formula; space group; case; theory; remark; result; measured
scheelite-type yttrium orthovanadate; -; antimony at the yttrium position, 1 of 4 replaced; HISS; -; "calculated maximum gap around the Fermi energy 3.703 eV; calculated ε(lowest unoccupied) − ε(highest occupied) 3.703 eV"; undoped YVO4 (I41/amd): band gap 3.8 eV
n = 2 Ruddlesden–Popper Sr3Ti2O7; -; silver at the strontium position (12-fold site), 1 of 6 replaced; hybrid DFT (HSE06); -; "calculated maximum gap around the Fermi energy 2.008 eV; calculated ε(lowest unoccupied) − ε(highest occupied) 0.543 eV; net magnetic moment of the simulation cell (spin only) 1 Bohr magnetons; maximum site-projected spin moment 0.576 Bohr magnetons"; undoped Sr3Ti2O7 (I4/mmm): band gap 3.44 eV (powder, 295 K, diffuse reflectance)
ordered In0.125Al0.875N; No. 8; neutral interstitial indium, 32-atom host supercell; hybrid DFT (HSE06); -; "calculated maximum gap around the Fermi energy 1.933 eV; calculated ε(lowest unoccupied) − ε(highest occupied) 0.000 eV"; -
Sr2SeBr2; -; S substituting for Br in a sheet, 1 in 14; hybrid DFT (HSE06); doubtful; "calculated maximum gap around the Fermi energy 2.911 eV; maximum site-projected spin moment 0.754 Bohr magnetons"; -
MgZn7S8; P3m1; neutral Mg-on-Zn antisite (site 1 of 3), 32-atom cell; HSEsol; -; "calculated maximum gap around the Fermi energy 3.465 eV; calculated ε(lowest unoccupied) − ε(highest occupied) 3.465 eV"; -
silver selenite (Ag2SeO3); No. 14; phosphorus at the oxygen position (site 3 of 3), P doping level: 4.17%; hybrid DFT (HSE06); -; "calculated maximum gap around the Fermi energy 1.877 eV; calculated ε(lowest unoccupied) − ε(highest occupied) 0.789 eV; net magnetic moment of the simulation cell (spin only) 1 Bohr magnetons; maximum site-projected spin moment 0.168 Bohr magnetons"; undoped Ag2SeO3 (P21/c): band gap 3.72 eV (powder, diffuse reflectance)
Al6PAs5; P-4m2; neutral Al vacancy (site 3 of 3), 48-atom cell; TASK; doubtful: the cell, or its vacuum, may be too small for this result; calculated maximum gap around the Fermi energy 1.678 eV; -
ordered AgCl0.75Br0.25; No. 121; tellurium at the chlorine position (site 2 of 2), 1 of 12 replaced; hybrid DFT (HSE06); -; "calculated maximum gap around the Fermi energy 1.591 eV; calculated ε(lowest unoccupied) − ε(highest occupied) 0.000 eV; maximum site-projected spin moment 0.343 Bohr magnetons"; -